Simulation summary

We ran r2SCAN on orthorhombic Al1 Ge1 Ta2 (Immm, no. 71) and found that its atomic volume is 16.6 Å^3/atom.
When hexagonal K1 Mo3 S3 (P6₃/m, no. 176) (biaxially strained by -1.5% in the (0001) plane) is calculated with PBEsol, the atomic volume is 20.1 Å^3/atom.
We ran WC on rhombohedral Li16 O1 P8 Ta2 (R3̄, no. 148) and found that its hole effective mass m_h* harmonically averaged over directions is 1.128 m₀.
We ran PBE on a nanosheet of Ge1 S1 and found that its calculated direct band gap is 1.878 eV.
We ran PBEsol on rhombohedral Li2 Mo1 O6 Zr1 (R3, no. 146) (remark: doubtful) and found that its effective mass of electrons is 1.47 m₀.
We ran LDA on Mg3Zn2Cd3Se8 (Pm) and found that its atomic volume is 24.9 Å^3/atom.
We ran HSE06 on trigonal ordered W₀.₅Mo₀.₅SSe (P3m1, no. 156) (biaxially strained by -4.5% in the (0001) plane) and found that its calculated direct band gap is 2.165 eV. In the lab, W0.5Mo0.5SSe (alloy, P63/mmc) shows an optical gap of 1.74 eV (nanostructure, UV-Vis absorbance).
We ran revTPSS on trigonal Ta3 Te8 V1 (P3m1, no. 156) and found that its magnetic moment per atom is 0.06 Bohr magnetons per atom.